Calculated properties

PET-OMat-S+D3(BJ) (machine-learned potential) run on InGaO3 (Cm, monoclinic), +1.2% biaxial strain in the (001) plane finished: energy relative to the unstrained cell = 2.097 meV/atom, mean in-plane stress, positive in tension = 2.127 GPa
r2SCAN run on wurtzite ZnS finished: volume = 19.6 Å³ per atom [experimental value: volume 19.81 Å³/atom (diffraction)]